Simulation summary

crystal & symmetry & system & experiment & functional & remark & result \\
\hline
BeCdSe$_2$ & P$\bar{4}$m2, No. 115 & neutral V$_\text{Se}$ defect, periodic cell with 32 atoms & - & r2SCAN meta-GGA & - & largest displacement magnitude among host-lattice atoms 0.673 Å \\
double perovskite Ca2MnWO6 & - & - & ordered moment = 4.91 μB (for Mn, 1.9 K, neutron powder diffraction) & PBE0-1/3 & not the ground state & calculated largest energy gap near the Fermi level 4.338 eV; calculated energy of the lowest unoccupied state relative to the highest occupied state 4.338 eV; maximum local spin moment 4.435 μB \\
Co$_2$AuSe$_4$ & I4$_1$/amd, No. 141 & neutral V$_\text{Co}$ defect, 28-atom simulation cell, with respect to the elemental phases & - & r2SCAN meta-GGA & - & ΔE$_f$ 2.41 eV \\
Ni4Au2CuAg2 & C2/m & - & - & HISS & - & DOS within ~0.4 eV of E$_F$ 0.219 states/eV per atom; spin polarization near E$_F$ -6.94 %; maximum local spin moment 0.982 μB \\
Sr$_2$Sn & Pnma, No. 62 & (0 0 1) surface, 15.0-Å-thick slab & - & SOGGA & - & EA 2.38 eV \\
Ti$_6$C$_5$O & C2/m, No. 12 & (0 1 0) surface, 13.6-Å-thick slab & - & HSE06 hybrid DFT & - & DOS within ~0.2 eV of E$_F$ 0.273 states/eV per atom \\
ordered W$_{0.4}$Mo$_{0.6}$Se$_2$ & - & 2D form & - & HSE06 hybrid DFT & - & calculated largest energy gap near the Fermi level 1.986 eV; calculated energy of the lowest unoccupied state relative to the highest occupied state 1.986 eV \\
In3GaSe4 & Cm & sheet, 1 layer & - & HISS+SOC & doubtful & EA 3.97 eV \\